crystal & space group & method & remark & highest-frequency Γ mode without LO–TO splitting [cm-1] & measured \\
\hline
CsCl-type thallous iodide & - & r²SCAN+rVV10 & without LO-TO splitting & 35 & zone-centre TO phonon 53 cm⁻¹ (CsCl type, infrared absorption) \\
cubic strontium titanium oxide & - & HSEsol & without LO-TO splitting & 554 & highest zone-centre phonon 546.1 cm⁻¹ (cubic perovskite, single crystal, 300 K, FTIR reflectivity) \\
pyrochlore yttrium dititanate & - & vdW-DF3-opt2 & without LO-TO splitting & 767 & - \\
T′-Nd2CuO4 & I4/mmm & vdW-DF3-opt2 & without LO-TO splitting & 507 & highest zone-centre phonon 511 cm⁻¹ (tetragonal T' structure, single crystal, infrared reflectivity) \\
Be (beryllium) & P6$_{3}$/mmc & DFT-HSE06 & without LO-TO splitting & 710 & - \\
γ-CuBr & F-43m & DFT-HSE06 & without LO-TO splitting & 126 & highest zone-centre phonon 138 cm⁻¹ (single crystal, 80 K, Raman) \\
monoclinic gallium(II) telluride & - & AM05 & it relaxed far from the starting structure; without LO-TO splitting & 279 & highest zone-centre phonon 283.8 cm⁻¹ (monoclinic, angle-resolved polarized Raman) \\
B1 rubidium fluoride & - & revPBE+D3 & without LO-TO splitting & 136 & highest zone-centre phonon 156 cm⁻¹ (far-infrared reflection) \\
NaCl-type sodium iodide & - & revTPSS & without LO-TO splitting & 114 & NaI (Fm-3m): highest zone-centre phonon 115 cm⁻¹ (film, far-infrared transmission) \\
SrFe$_{2}$As$_{2}$ (Sr-122) & I4/mmm & r²SCANh & without LO-TO splitting & 253 & highest zone-centre phonon 264 cm⁻¹ (tetragonal ThCr2Si2 type, 300 K, polarized Raman scattering) \\
rocksalt europium monosulfide & - & BLYP & without LO-TO splitting & 170 & zone-centre TO phonon 186.5 cm⁻¹ (cubic, 2 K, IR measurement) \\
gray tin (tin) & - & optB86b-vdW & without LO-TO splitting & 177 & Sn (alpha-Sn, diamond structure, Fd-3m): highest zone-centre phonon 197 cm⁻¹ (film, Raman spectroscopy) \\
FePS3 & C2/m & r²SCAN+rVV10 & without LO-TO splitting & 571 & highest zone-centre phonon 580 cm⁻¹ (at room temperature, by Raman scattering, on a single crystal) \\
TbMnO$_{3}$ (terbium manganite) & Pnma & BLYP & without LO-TO splitting & 602 & highest zone-centre phonon 612.2 cm⁻¹ (powder, polarized micro-Raman at room temperature) \\
wurtzite gallium(III) nitride & P6$_{3}$mc & PET-OMAD, harmonic, on a structure that the potential relaxed and DFT didn't & without LO-TO splitting & 674 & highest zone-centre phonon 692 cm⁻¹ (300 K, inelastic x-ray scattering) \\
AlSb & F-43m & SCAN & without LO-TO splitting & 318 & highest zone-centre phonon 319 cm⁻¹ (infrared reststrahlen reflectivity) \\